First-principles data

[r2SCAN] Ni2HgCd (space group Fdd2, no. 43): bulk elastic modulus = 106 GPa
[Boltzmann equation in PET-MAD, on a structure that the potential relaxed and DFT didn't] PtSbAs (space group Pca21), temperature: 300: MLIP-BTE ⟨κ_lat⟩ at 300 K = 15.63 W/mK, maximum directional lattice thermal conductivity κ_lat at T = 300 K (BTE with MLIP force constants) = 15.79 W/mK, MLIP-BTE phonon thermal conductivity at 300 K, minimised over all directions = 15.35 W/mK, anisotropy factor κ_lat(max)/κ_lat(min) at T = 300 K from the BTE with MLIP force constants = 1.03, mean phonon thermal conductivity κ_ph at 300 K for isotopically pure material (Boltzmann transport, machine-learned force field) = 15.75 W/mK, mean frequency-normalised phonon linewidth at 300 K from MLIP-based Boltzmann transport = 0.33 %
[r2SCAN] Hf2Ta2C2AsP (space group Pm, no. 6): calculated density = 12.15 g/cm3, E_hull (compound itself excluded from the hull) = 25 meV/atom, energy of cohesion = 7.26 eV atom⁻¹
[r2SCAN's bands fitted to HSE06's (with spin-orbit coupling)] PdS2 (space group P21/c, no. 14), temperature: 600, bands: hse06, carriers: electrons, doping: 19: bandgap of the input band structure (HSE06 with SOC) = 1.49 eV
[PBEsol] Li2In3Ge3 (space group P63cm, no. 185), (11-23) slab: surface formation energy = 0.66 J m-2
[r2SCAN] B20 CoSi: average C_abs/V of a small sphere in water (λ = 400–700 nm) = 11.0 μm² per μm³
[r2SCAN] YZr5N4 (space group C2/m, no. 12), (11-2) slab: workfunction = 3.01 eV
[r2SCAN] CaGa2N2 (space group P-6m2, no. 187): bulk elastic modulus = 133 GPa
[r2SCAN] Sr2OI2 (space group Ibam, no. 72): vertical energy gap from the conduction band edge to the next band up = 1.37 eV, smallest energy separation to the next band among states near the valence band maximum = 0.00 eV, m_h* along the lightest direction = 0.88 m0, m_h* along the heaviest direction = 4.65 m0, splitting between the spin-up and spin-down valence band maxima = 0.00 eV, energy separation between the highest and second-highest valence bands at the VBM k-point = 0.41 eV
[r2SCAN] TiTa5C3N (space group P1, no. 1): E_f = -0.81 eV atom⁻¹
[r2SCAN] Mn8InSn3S16 (space group Pmmm), (010) surface: surface formation energy = 0.41 J m-2
[r2SCAN+rVV10] PbCdSiSe4 (space group Fdd2, no. 43), temperature: 300: κ_L along c at 300 K (r2SCAN-BTE) = 0.52 W/mK
[r2SCAN+rVV10] gamma-GeTe: calculated Kane parameter E_p for the transition across the lowest direct bandgap = 1.87 eV
[r2SCAN] AlS (space group Pnma, no. 62): TDDFT reflectance at 58.4 nm = 5.8 %, TDDFT reflectance at 30.4 nm = 0.18 %, TD-DFT optical penetration depth δ_p at λ = 58.4 nm = 27.7 nm, TD-DFT optical penetration depth δ_p at λ = 30.4 nm = 445.0 nm
[PBE0] HfSnO4 (space group Pmc21, no. 26): E_f = -2.54 eV atom⁻¹
[Boltzmann equation in the hybrid HSE06] BaMgSn2O6 (space group C2/m, no. 12), temperature: 300: direction-averaged lattice thermal conductivity κ_lat at 300 K from the HSE06 phonon BTE = 5.02 W/mK, phonon thermal conductivity κ_ph at 300 K in the direction of poorest heat conduction, calculated with HSE06 = 3.53 W/mK, HSE06 anisotropy ratio (max/min) of the lattice thermal conductivity at 300 K = 1.7, mean relative phonon linewidth at 300 K (HSE06) = 1.9 %, off-diagonal share of the lattice thermal conductivity at 300 K in an HSE06 BTE calculation = 4.20 %
[r2SCAN, from the optical spectrum] TbRe2 (space group P63/mmc): free-carrier plasma frequency ω_p = 3.96 eV
[r2SCAN+U] Cs2TlCuO2 (space group C2/c): calculated density = 5.79 g/cm3, E_hull (compound itself excluded from the hull) = 42 meV/atom
[HSE06] Cu2HfSe3 (space group C2/m, no. 12): volume = 21.3 Å3/atom
[r2SCAN+U] tetragonal SrCuO2: calculated E_g (direct) = 1.34 eV, bandgap calculated with spin–orbit coupling (SOC) = 0.66 eV [lab value: SrCuO2 (Cmcm): optical gap 1.42 eV (roughly, for light polarised along the Cu–O chains, at 300 K, by optical absorption and photoreflectance, on a single crystal); SrCuO2 (phase not stated): optical gap 1.8 eV]
[r2SCAN] CoCu6Ga3 (space group P4/mmm, no. 123): magnetization M = 0.08 μB/atom
[HSE06] LiSiP3 (space group P-421m): calculated E_g (direct) = 1.50 eV, calculated density = 2.25 g/cm3
[r2SCAN] AlNb2O6 (space group P42/mnm, no. 136): volume = 10.7 Å3/atom
[r2SCAN] Zr4In2N (space group I41/amd, no. 141): r2SCAN electron-phonon resistivity at 300 K in the lowest-resistivity direction, including any SOC correction = 112.85 uOhm cm
[DD-RSH-CAM with spin-orbit coupling] AlSb (space group P63mc): calculated excess of the smallest direct bandgap over the fundamental bandgap at the DD-RSH-CAM level = 0.11 eV
[strained cells' levels (r2SCAN, without spin-orbit coupling)] Tl4Si2Te5Se (space group P21, no. 4), temperature: 600, bands: hse06, carriers: electrons, doping: 19: electron deformation potential = 0.4 eV
[r2SCAN+rVV10] Y5Ge2Te2 (space group Cmce, no. 64): volume = 26.0 Å3/atom
[r2SCAN] MgPd2Ag (space group I4/mmm, no. 139): E_f = -0.44 eV atom⁻¹
[r2SCAN] K2ZnSiTe4 (space group I-42m, no. 121): volume = 32.2 Å3/atom
[HSE06] Ga6W11Te6S22 (space group P-6, no. 174): calculated E_g (direct) = 1.20 eV
[r2SCAN+rVV10] Sb3Te2 (space group R-3m, no. 166): Sb EFG V_zz = 4.99 10²¹ V/m², EFG asymmetry parameter η at Sb = 0.00, position of the highest-frequency Sb-121 NQR line = 19.7 MHz
[a photodiode's simulation (drift-diffusion, with HSE06's gap and AMSET on r2SCAN's bands)] KZnAs (space group P-6m2, no. 187), wavelength: 630, thickness: 600, diameter: 10, bias: 0.5, gap: HSE06, bands: semilocal: PD bandwidth = 54.32 GHz, quantum efficiency under 630 nm illumination = 100 %, product of 3 dB bandwidth and QE = 54.27 GHz, saturation photocurrent density = 4523.8 A/cm²